MACE-MPA-0 (machine-learned potential) gives triclinic Zr₄ZnCdS (zirconium zinc cadmium sulfide) [No. 2] (remark: without LO-TO splitting) a highest zone-center phonon of 373 cm⁻¹. LDA gives orthorhombic CrNiSi (chromium nickel silicide) [No. 62] (parallel spins) a largest spin moment on one atom of 1.329 μB. SOGGA gives rhombohedral In₅N₂As₂Sb [No. 160] (+1% uniaxial deformation along [0001]) an energy relative to the unstrained cell of 0.701 meV/atom and a uniaxial stress, positive in tension of 1.020 GPa. PET-OMat-S (machine-learned potential) predicts that Hg4STe3 [P3m1] has a volume of 34.4 Å³ per atom. HISS gives hexagonal Pu-Rh-In compound PuRhIn [No. 189] (remark: not the ground state) a density of states within about 0.2 eV of the Fermi level of 0.542 states/eV per atom, a spin polarisation near the Fermi level of 11.07 % and a largest spin moment on one atom of 4.884 μB. AM05 predicts that cubic Nb-Mo-Ru-Co compound NbMoRuCo [No. 216] (-2.4% uniaxial deformation along [111]) has a density of states within about 0.2 eV of the Fermi level of 1.482 states/eV per atom, a mean Fermi velocity of 1.881 10⁵ m/s, a spin polarisation near the Fermi level of -27.12 % and a largest spin moment on one atom of 0.412 μB. r2SCAN gives tetragonal Pd-Mg-Al compound Pd₄Mg₃Al [No. 123] (P4/mmm configuration, 33% heteroatomic pairs) a volume of 15.3 Å³ per atom. HISS predicts that epsilon-Ag3Sn [Pmmn] has a theoretical band gap of 0.00 eV. Measurements on it find a band gap of 0 eV (a metal, no gap). PET-OMat-S (machine-learned potential) predicts that rhombohedral Mo₅Al₂C₂N [No. 166] (remark: without LO-TO splitting) has a highest zone-center phonon of 639 cm⁻¹. r2SCAN+D3(BJ) gives triclinic C₆H₁₄CuN₄O₁₂ [No. 2] a lattice constant a of 5.245 Å, a lattice constant b of 6.651 Å, a lattice constant c of 10.16 Å, a density of 2.044 g/cm³ and a mean distance to the nearest neighbour of 1.114 Å. Experiment gives it a = 5.258, b = 6.833, c = 10.314 Å (single crystal, 148 K, single-crystal X-ray diffraction, on the paper's own axes). r2SCAN predicts that trigonal ZnSnCl₆ (zinc tin chloride) [No. 147] has a theoretical band gap of 1.55 eV. r2SCAN gives rhombohedral Ba₄BiO₆ (barium bismuth oxide) [No. 167] (-2.4% isotropic strain within the (101̄0) plane) a density of states within about 0.4 eV of the Fermi level of 0.235 states/eV per atom, an energy relative to the unstrained cell of 10.17 meV/atom and a mean in-plane stress, positive in tension of -3.702 GPa. HSE06 predicts that delta-AuSn [No. 194] has a formation energy of -0.14 eV per atom. Measurements on it find a formation enthalpy of -31 kJ/mol (nickel arsenide structure). r2SCAN gives tetragonal Pb₅S₄Se [No. 87] a hole mass (harmonic mean over directions) of 0.148 m_e, a shear modulus (Hill average) of 31.11 GPa, a Young's modulus (Hill average) of 78.84 GPa, an elastic constant C11 of 121.3 GPa and an elastic constant C12 of 31.18 GPa. PBEsol+SOC gives tetragonal Hf-V-Ru-Ni compound HfVRuNi [No. 99] (at the lattice parameters of HfTiRuNi) a magnetic moment of 0.19 μB per atom. PBEsol predicts that an atomically thin sheet of AlSe (aluminum selenide) (both in-plane lattice constants changed by -2%) has a lowest optical phonon at the zone centre (negative if imaginary) of 56.04 cm⁻¹. WC predicts that tetragonal In-Bi compound InBi [No. 129] (-3.6% isotropic strain within the (100) plane) (remark: doubtful) has a mean Fermi velocity of 6.166 10⁵ m/s. LAK predicts that rhombohedral KBiSn₂O₆ (potassium bismuth tin oxide) [No. 146] has a volume of 13.7 Å³ per atom. EAM (force field) gives orthorhombic Ag-Al compound Ag₂Al [No. 65] (+0.5% uniaxial deformation along [010]) (remark: doubtful: it relaxed to a cell whose proportions differ from the given one's by over 8%) a volume of 16.8 Å³ per atom. PBEsol predicts that tetragonal Sr₂PbSnO (strontium lead tin oxide) [No. 123] has a volume of 25.7 Å³ per atom. PBEsol predicts that triclinic Ba-Cu-Au compound Ba₄Cu₂Au [No. 2] (ordered, space group C2/m) has a density of states within about 0.4 eV of the Fermi level of 0.791 states/eV per atom. HISS predicts that rhombohedral YMn₃Al₃GaO₁₂ [No. 148] (up-up-down magnetic order) has a theoretical band gap of 5.41 eV. GAM predicts that tetragonal Sr₂Cu₂MgO₂Se₂ [No. 139] has a theoretical smallest direct gap of 1.073 eV. OFR2 gives CaCrF6 [Fm-3m] a formation energy of -2.99 eV per atom.